First-principles data

At the r2SCAN level, cubic ReO3 (remark: without LO-TO splitting) shows a highest zone-center phonon frequency of 708 cm⁻¹.
At the r2SCAN+D4 level, RbSrCaO6I (R3, No. 146) (remark: without LO-TO splitting) shows a highest zone-center phonon frequency of 728 cm⁻¹.
According to rVV10, CdGe2Br6 (C2/m, No. 12) (remark: without LO-TO splitting) has a highest zone-center phonon frequency of 178 cm⁻¹.
According to HSEsol+SOC, V2Al (I4/mmm) (remark: without LO-TO splitting) has a highest zone-center phonon frequency of 363 cm⁻¹.
According to HSE06, Fe2CoIr6 (P-31m, No. 162) (remark: doubtful; without LO-TO splitting) has a highest zone-center phonon frequency of 300 cm⁻¹.
According to PBEsol, ordered SrTa0.5Nb0.5F7 (Pm, No. 6) (biaxial ε_∥ = +0.75%, (001) plane) (remark: without LO-TO splitting) has a highest zone-center phonon frequency of 645 cm⁻¹.
At the Stillinger-Weber (force field) level, CdHgZnTe3 (P3m1) (remark: without LO-TO splitting) shows a highest zone-center phonon frequency of 263 cm⁻¹.
At the HSE06 level, ordered Ga0.6Al0.4As0.4Sb0.6 (R3m, No. 160) (remark: without LO-TO splitting) shows a highest zone-center phonon frequency of 359 cm⁻¹.
According to r2SCAN, Co3Ga (Fm-3m, No. 225) (remark: doubtful; without LO-TO splitting) has a highest zone-center phonon frequency of 252 cm⁻¹.
According to PBEsol, ZrNbCGe (P-3m1) (remark: without LO-TO splitting) has a highest zone-center phonon frequency of 623 cm⁻¹.
At the MACE-MPA-0 (machine-learned potential) level, KTlGe2Br6 (R3) (remark: without LO-TO splitting) shows a highest zone-center phonon frequency of 203 cm⁻¹.
At the SevenNet-0 (machine-learned potential) level, Ca2GeSe4 (Ama2, No. 40) (remark: without LO-TO splitting) shows a highest zone-center phonon frequency of 261 cm⁻¹.
At the r2SCAN level, Al7As2Sb5 (R3m) (-1% uniaxial strain along [11-20]) (remark: without LO-TO splitting) shows a highest zone-center phonon frequency of 367 cm⁻¹.
At the PET-OMat-S (machine-learned potential) level, IrAgCu2 (P4/mmm, No. 123) (under an applied pressure of 5 GPa) (remark: without LO-TO splitting) shows a highest zone-center phonon frequency of 232 cm⁻¹.
At the LDA level, InSb3N2As2 (P3m1, No. 156) (remark: doubtful: it relaxed to a cell whose proportions differ from the given one's by over 8%; without LO-TO splitting) shows a highest zone-center phonon frequency of 524 cm⁻¹.
According to HSE06+D3, 3R-MoS2 (R3m) (+3.6% shear strain between [1-100] and [0001]) (remark: without LO-TO splitting) has a highest zone-center phonon frequency of 495 cm⁻¹. As measured, unstrained MoS2 (P63/mmc) has a highest zone-centre phonon of 470 cm⁻¹ (300 K, infrared reflectivity).
According to MACE-MPA-0 (machine-learned potential), FeGa3 (P42/mnm, No. 136) (remark: without LO-TO splitting) has a highest zone-center phonon frequency of 321 cm⁻¹. Experiment gives FeGa3 (P42/mnm) a highest zone-centre phonon of 332 cm⁻¹ (at 300 K, by infrared reflectance, on a single crystal).
According to PET-OMat-S (machine-learned potential), Ag2BiAsO6 (C2, No. 5) (uniaxially strained by +2.4% along [100], zero transverse strain) (remark: without LO-TO splitting) has a highest zone-center phonon frequency of 582 cm⁻¹.
At the r2SCAN level, In4P3Bi (P-43m, No. 215) (remark: without LO-TO splitting) shows a highest zone-center phonon frequency of 291 cm⁻¹.
At the MACE-MPA-0 (machine-learned potential) level, Ca3NiAl3Si2 (P-62m, No. 189) (remark: without LO-TO splitting) shows a highest zone-center phonon frequency of 297 cm⁻¹.
At the LDA level, Pb2ZnSeTe2 (I-4m2, No. 119) (remark: without LO-TO splitting) shows a highest zone-center phonon frequency of 174 cm⁻¹.
At the r2SCAN level, Mo2C (P-31m, No. 162) (remark: without LO-TO splitting) shows a highest zone-center phonon frequency of 668 cm⁻¹.
At the SevenNet-l3i5 (machine-learned potential) level, Li2SrO2 (P-3m1) (remark: without LO-TO splitting) shows a highest zone-center phonon frequency of 526 cm⁻¹.
At the PBEsol level, HfMoCN (P-6) (remark: without LO-TO splitting) shows a highest zone-center phonon frequency of 829 cm⁻¹.